We ran r2SCAN on CoRh3Si8 (space group Pm-3m) and found that its ρ is 5.715 g/cm^3, its avg. NN distance rNN is 2.330 Å, its unit cell dimension a is 5.562 Å, its mean interatomic distance between cobalt and its 8 nearest neighbouring atoms is 2.290 Å and its mean interatomic distance between rhodium and its 8 nearest neighbouring atoms is 2.451 Å. We ran r2SCAN on Y2Se3 (space group C2/c) and found that its ρ is 4.759 g/cm^3, its avg. NN distance rNN is 2.828 Å, its unit cell dimension a is 7.192 Å, its unit-cell parameter b is 12.13 Å, its unit-cell edge length c is 7.050 Å and its conventional-cell β is 109.7 degrees. As measured, Y2Se3 (Fddd) has a density of 5.13 g/cm³. We ran r2SCAN on Ag5Li (space group Pmmm) and found that its ρ is 8.958 g/cm^3, its avg. NN distance rNN is 2.829 Å, its unit cell dimension a is 2.850 Å, its unit-cell parameter b is 4.113 Å, its unit-cell edge length c is 8.637 Å and its mean distance between the lithium site and the 12 closest atoms is 2.860 Å. When MgY2Al7 (space group P-4m2) is calculated with r2SCAN, the ρ is 3.187 g/cm^3, the avg. NN distance rNN is 2.695 Å, the unit cell dimension a is 4.195 Å, the unit-cell edge length c is 11.57 Å and the mean distance between the yttrium site and the 16 closest atoms is 3.396 Å. When ordered Ga0.5Al0.5Se (space group P-6m2) is calculated with HSE06+D3, the ρ is 4.189 g/cm^3, the avg. NN distance rNN is 2.448 Å, the unit cell dimension a is 3.749 Å, the unit-cell edge length c is 16.59 Å and the mean distance between the selenium site and the 3 closest atoms is 2.450 Å. When BAl3SbAs3 (space group P3m1) is calculated with r2SCAN, the ρ is 4.096 g/cm^3, the avg. NN distance rNN is 2.361 Å, the unit cell dimension a is 3.941 Å, the unit-cell edge length c is 13.21 Å and the mean distance between the boron site and the 4 closest atoms is 2.301 Å. We ran PBEsol on MgAg2SiS4 (space group Pmn2_1) and found that its ρ is 3.911 g/cm^3, its avg. NN distance rNN is 2.257 Å, its unit cell dimension a is 7.567 Å, its unit-cell parameter b is 6.870 Å, its unit-cell edge length c is 6.474 Å and its average distance between each S atom and its closest neighbour is 2.140 Å. We ran r2SCAN on Hf6Mo3Tl2In (space group Cmmm) and found that its ρ is 12.95 g/cm^3, its avg. NN distance rNN is 2.917 Å, its unit cell dimension a is 4.886 Å, its unit-cell parameter b is 14.67 Å, its unit-cell edge length c is 6.736 Å and its mean interatomic distance between indium and its 14 nearest neighbouring atoms is 3.222 Å. We ran PBEsol on Ti2CrN (space group P-3m1) and found that its ρ is 5.592 g/cm^3, its avg. NN distance rNN is 2.220 Å, its unit cell dimension a is 2.895 Å, its unit-cell edge length c is 13.24 Å and its mean distance between the titanium site and the 3 closest atoms is 2.069 Å. When Al6NP2As3 (space group P3m1) is calculated with r2SCAN, the ρ is 3.220 g/cm^3, the avg. NN distance rNN is 2.281 Å, the unit cell dimension a is 3.829 Å, the unit-cell edge length c is 18.78 Å and the mean first-shell distance at the Al site is 2.342 Å. When LaLuY2O6 (space group Pm) is calculated with r2SCAN, the ρ is 6.946 g/cm^3, the avg. NN distance rNN is 2.260 Å, the unit cell dimension a is 5.869 Å, the unit-cell parameter b is 3.669 Å, the unit-cell edge length c is 6.525 Å and the conventional-cell β is 90.99 degrees. We ran r2SCAN on Ti2Mo2Cu (space group I4/mmm) and found that its ρ is 7.696 g/cm^3, its avg. NN distance rNN is 2.678 Å, its unit cell dimension a is 3.137 Å, its unit-cell edge length c is 15.40 Å and its mean distance between the copper site and the 8 closest atoms is 2.677 Å. We ran r2SCAN on CuSnAs2 (space group I-42d) and found that its ρ is 5.794 g/cm^3, its avg. NN distance rNN is 2.429 Å, its unit cell dimension a is 5.741 Å, its unit-cell edge length c is 11.55 Å and its mean distance between the copper site and the 4 closest atoms is 2.358 Å. We ran r2SCAN on ZrSc2Al9 (space group P-3m1) and found that its ρ is 3.446 g/cm^3, its avg. NN distance rNN is 2.878 Å, its unit cell dimension a is 5.775 Å, its unit-cell edge length c is 7.073 Å, its mean interatomic distance between scandium and its 12 nearest neighbouring atoms is 2.886 Å and its mean interatomic distance between zirconium and its 12 nearest neighbouring atoms is 2.891 Å. We ran r2SCAN on Ga3AlAs3N (space group R3m) and found that its ρ is 4.992 g/cm^3, its avg. NN distance rNN is 2.247 Å, its unit cell dimension a is 3.833 Å, its unit-cell edge length c is 37.24 Å and its mean distance between the nitrogen site and the 4 closest atoms is 2.171 Å. We ran r2SCAN on Ti3Al (space group I4/mmm) and found that its ρ is 4.257 g/cm^3, its avg. NN distance rNN is 2.799 Å, its unit cell dimension a is 3.959 Å, its unit-cell edge length c is 8.492 Å and its mean distance between the aluminum site and the 12 closest atoms is 2.868 Å. In the lab, Ti3Al (P63/mmc) shows a density of 4.216 g/cm³ (X-ray density). When PtAl5 (space group C2/m) is calculated with PBEsol, the ρ is 5.958 g/cm^3, the avg. NN distance rNN is 2.699 Å, the unit cell dimension a is 14.12 Å, the unit-cell parameter b is 2.904 Å, the unit-cell edge length c is 4.757 Å and the conventional-cell β is 109.4 degrees. When AgNO3 (space group R-3c) is calculated with PBEsol, the ρ is 4.440 g/cm^3, the avg. NN distance rNN is 1.496 Å, the unit cell dimension a is 5.094 Å, the unit-cell edge length c is 16.96 Å and the shortest interatomic distance involving Ag is 2.407 Å. Experiment gives AgNO3 (R-3c) a = 5.168, c = 16.903 Å (calcite type, 423 K). Experiment gives AgNO3 (orthorhombic, Pbca) a density of 4.35 g/cm³. We ran r2SCAN on Cs2Na2CdP2 (space group R-3m) and found that its ρ is 3.183 g/cm^3, its avg. NN distance rNN is 2.909 Å, its unit cell dimension a is 5.311 Å, its unit-cell edge length c is 31.14 Å and its mean distance between the sodium site and the 9 closest atoms is 3.490 Å. We ran r2SCAN on RbScF2BrCl (space group I4/mmm) and found that its ρ is 3.229 g/cm^3, its avg. NN distance rNN is 2.435 Å, its unit cell dimension a is 5.742 Å, its unit-cell edge length c is 17.70 Å, its average distance between each Cl atom and its closest neighbour is 2.509 Å and its average distance between each Br atom and its closest neighbour is 2.636 Å. When Rh2CuAl (space group P4/mmm) is calculated with r2SCAN, the ρ is 9.520 g/cm^3, the avg. NN distance rNN is 2.560 Å, the unit cell dimension a is 4.178 Å, the unit-cell edge length c is 2.961 Å and the mean distance between the rhodium site and the 12 closest atoms is 2.692 Å. When NiPdAu2In8 (space group I4/mmm) is calculated with r2SCAN, the ρ is 9.272 g/cm^3, the avg. NN distance rNN is 2.718 Å, the unit cell dimension a is 6.400 Å, the unit-cell edge length c is 12.92 Å and the mean distance between the indium site and the 10 closest atoms is 3.039 Å. When Bi2O2Te (space group I4/mmm) is calculated with PBEsol, the ρ is 9.650 g/cm^3, the avg. NN distance rNN is 2.548 Å, the unit cell dimension a is 3.967 Å, the unit-cell edge length c is 12.63 Å and the mean distance between the tellurium site and the 20 closest atoms is 3.646 Å. As measured, Bi2O2Te (I4/mmm) has a = 3.98, c = 12.7 Å (tetragonal layered). When In4AlP3N2 (space group Cm) is calculated with r2SCAN, the ρ is 5.031 g/cm^3, the avg. NN distance rNN is 2.205 Å, the unit cell dimension a is 19.84 Å, the unit-cell parameter b is 3.857 Å, the unit-cell edge length c is 5.420 Å and the conventional-cell β is 104.9 degrees. When Y3FeZn2 (space group P4/mmm) is calculated with PBEsol, the ρ is 6.071 g/cm^3, the avg. NN distance rNN is 2.966 Å, the unit cell dimension a is 3.429 Å, the unit-cell edge length c is 10.54 Å and the mean distance between the iron site and the 8 closest atoms is 2.906 Å. We ran r2SCAN on CsCl-type PdLi (space group Pm-3m) and found that its ρ is 7.267 g/cm^3, its avg. NN distance rNN is 2.562 Å, its unit cell dimension a is 2.959 Å and its mean distance between the lithium site and the 8 closest atoms is 2.562 Å. Experiment gives it a = 2.986 Å (diffraction). We ran r2SCAN on In4Al3P2Sb5 (space group R3m) and found that its ρ is 4.803 g/cm^3, its avg. NN distance rNN is 2.631 Å, its unit cell dimension a is 4.382 Å, its unit-cell edge length c is 75.53 Å and its mean distance between the phosphorus site and the 4 closest atoms is 2.584 Å. When PbHg4Se2Te3 (space group R3m) is calculated with r2SCAN, the ρ is 7.338 g/cm^3, the avg. NN distance rNN is 2.793 Å, the unit cell dimension a is 4.533 Å, the unit-cell edge length c is 59.14 Å and the mean distance between the lead site and the 4 closest atoms is 3.151 Å. We ran PBEsol on CaGeF6 (space group R-3) and found that its ρ is 3.095 g/cm^3, its avg. NN distance rNN is 1.865 Å, its unit cell dimension a is 5.477 Å, its unit-cell edge length c is 14.04 Å and its mean distance between the calcium site and the 6 closest atoms is 2.247 Å. In the lab, it shows a = 5.41, c = 13.983 Å (powder X-ray diffraction). When Ba2ScO3Cl (space group P4/nmm) is calculated with r2SCAN, the ρ is 5.095 g/cm^3, the avg. NN distance rNN is 2.380 Å, the unit cell dimension a is 4.201 Å, the unit-cell edge length c is 14.89 Å and the mean distance between the scandium site and the 5 closest atoms is 2.092 Å. When Pd2Ge (space group P4/nmm) is calculated with r2SCAN, the ρ is 10.21 g/cm^3, the avg. NN distance rNN is 2.446 Å, the unit cell dimension a is 3.804 Å, the unit-cell edge length c is 6.415 Å and the shortest interatomic distance involving Pd is 2.407 Å. When Pd2Ge (Fe2P type, P-62m) is measured, the density is 10.69 g/cm³ (X-ray density). We ran r2SCAN on In4Al2N5Sb (space group P3m1) and found that its ρ is 5.950 g/cm^3, its avg. NN distance rNN is 2.086 Å, its unit cell dimension a is 3.544 Å, its unit-cell edge length c is 18.09 Å and its mean distance between the antimony site and the 4 closest atoms is 2.672 Å.